The point defect O_P (site 2 of 3) in In₅AlP₆ (space group #115) (1 in 12) was studied in r2SCAN, where its theoretical max. energy gap near E_F equals 0.434 eV and its theoretical energy separation between the highest filled and lowest empty states equals 0.000 eV.
Experiment gives FeNi (P4/mmm) a volume of 11.49 Å³/atom (diffraction). L10 FeNi (space group #123) was studied in MEAM (force field), where its volume equals 11.5 A^3/atom.
Within PBEsol, Cu₆GaSn (space group #187) is found to have a volume of 13.0 A^3/atom.
Within HSE06@PBE, BaSrF₄(11-20) (space group #166) (6.4 Å film) is found to have a theoretical energy band gap of 7.17 eV.
Ga2InP3 (space group P3m1) was studied in r2SCAN, where its lattice parameter a equals 3.957 angstrom and its lattice parameter c equals 9.731 angstrom.
W substituting for Nb in NbAsP (space group C2/m) (25% W) was studied in PBE, where its lattice parameter a equals 9.062 angstrom, its b equals 3.324 angstrom, its lattice parameter c equals 7.698 angstrom, its average of the 9 shortest interatomic distances from the doping site equals 2.652 angstrom and its relative change in mean atomic volume equals -1.648 %.
Within PW91, an isolated sheet of Ga₆Se₃Te₂S (remark: doubtful: it includes the strain energy of another functional's geometry) is found to have a mixing energy relative to isostructural Ga₂SeS and Ga₂SeTe sheets of -10.24 meV/atom.
Co₂NiSi₆ (space group #71) was studied in PBE (remark: doubtful: it includes the strain energy of another functional's geometry), where its formation energy from the elements equals -0.44 eV/atom.
The point defect Ru_Nb in LiNbF₆ (space group #148) (1 in 4) was studied in PBEsol, where its theoretical max. energy gap near E_F equals 2.147 eV and its theoretical energy separation between the highest filled and lowest empty states equals 1.386 eV.
Within PBEsol, MnGaGe(100) (space group #129) (7.9 Å film) (remark: doubtful: it includes the strain energy of another functional's geometry) is found to have a γ_surf of 1.42 J/m^2.
Within PBE, the neutral point defect Hf_Ta in HfTaCr₄N₆ (space group #156) (48-atom cell, from the pure elements) (remark: not the ground state; doubtful) is found to have a ΔE_f of -0.56 eV.
Within MACE-MPA-0 (machine-learned potential), VTaO₄ (space group #109) is found to have a volume of 11.6 A^3/atom.
As measured, SiO2 (phase not stated) has an electron affinity of 0.9 eV. Within PBE0@PBE, alpha-quartz SiO₂(0001) (9.1 Å film) is found to have a CBM depth below vacuum of 3.74 eV.
Within optB86b-vdW, Ta₂O₅(010) (space group #59) (6.6 Å film) (remark: doubtful: it includes the strain energy of another functional's geometry) is found to have a γ_surf of 0.95 J/m^2.
Within HSE06@PBE, an isolated sheet of MoWS₄ (space group #8) (3 layers) (remark: doubtful) is found to have an E_vac − E_VBM of 5.28 eV.
The point defect Se_Cl in Mg₂AsCl (space group #156) (under -1.2% of biaxial strain in the (0001) plane (on the ordered crystal's own axes), 11.1% Se) was studied in r2SCAN, where its theoretical max. energy gap near E_F equals 1.751 eV and its theoretical energy separation between the highest filled and lowest empty states equals 0.000 eV.